{"compound": "Hf3 Ni1 Ru2", "space_group": "P4/mmm", "method": "HSE06", "calculated band gap [eV]": 0.0}
{"compound": "Ag1 Al2 Y1 Zn1", "space_group": "I4mm", "method": "HSE06", "calculated band gap [eV]": 0.0}
{"compound": "Cu1 Gd1 O2", "space_group": "P6₃/mmc", "method": "HSE06", "calculated band gap [eV]": 3.8}
{"compound": "Zn3 Zr1", "space_group": "Pm-3m", "method": "HSEsol", "calculated band gap [eV]": 0.0}
{"compound": "Cu2 Si2 Y1", "space_group": "I4/mmm", "method": "HSEsol", "calculated band gap [eV]": 0.0}
{"compound": "Al1 In1 Zr2", "space_group": "P4/mmm", "system": "-0.5% isotropic strain within the (100) plane", "method": "LDA", "calculated band gap [eV]": 0.0}
{"compound": "C4 Nb1 Ti4", "space_group": "I4/m", "method": "OFR2", "calculated band gap [eV]": 0.0}
{"compound": "Al1 Fe3", "space_group": "Fm-3m", "system": "+1% isotropic strain within the (001) plane", "method": "HSE06", "calculated band gap [eV]": 0.0, "measured": "unstrained Al1 Fe3 (Fm-3m): band gap = 0 eV (metallic, no gap)"}
{"compound": "C40 CrSi₂", "space_group": "P6₂22", "system": "-1.5% isotropic strain within the (0001) plane", "method": "HSE06", "calculated band gap [eV]": 1.4, "measured": "unstrained CrSi2 (P6222): band gap = 0.3 eV (approximate)"}
{"compound": "Al1 Ga2 In1 N6 Sc2", "space_group": "Pm", "method": "r²SCAN", "calculated band gap [eV]": 1.7}
{"compound": "Ba1 H6 Pd1", "space_group": "R-3m", "system": "in the unit cell of SrPdH₆", "method": "HSE06", "calculated band gap [eV]": 2.8}
{"compound": "Ag2 Ba1 Mg1 O8 V2", "space_group": "P-3", "system": "+0.75% uniaxial strain parallel to [1-100]", "method": "HLE16", "calculated band gap [eV]": 3.5}
{"compound": "TiSe2", "space_group": "R-3m", "method": "optB88-vdW", "calculated band gap [eV]": 0.0, "measured": "TiSe2 (1T, normal state (1x1x1), P-3m1): band gap = 0.08 eV (300 K, ARPES)"}
{"compound": "CaAg2GeS4", "space_group": "I222", "system": "+1.5% uniaxial strain along [100]", "method": "DD-RSH-CAM", "calculated band gap [eV]": 1.7}
{"compound": "SbRh3", "space_group": "Pm-3m", "system": "on the lattice of VRh3", "method": "LDA", "calculated band gap [eV]": 0.0}
{"compound": "Al1 La3 Y2", "space_group": "P4/mmm", "system": "in the unit cell of MgLa₃Y₂", "method": "LDA", "calculated band gap [eV]": 0.0}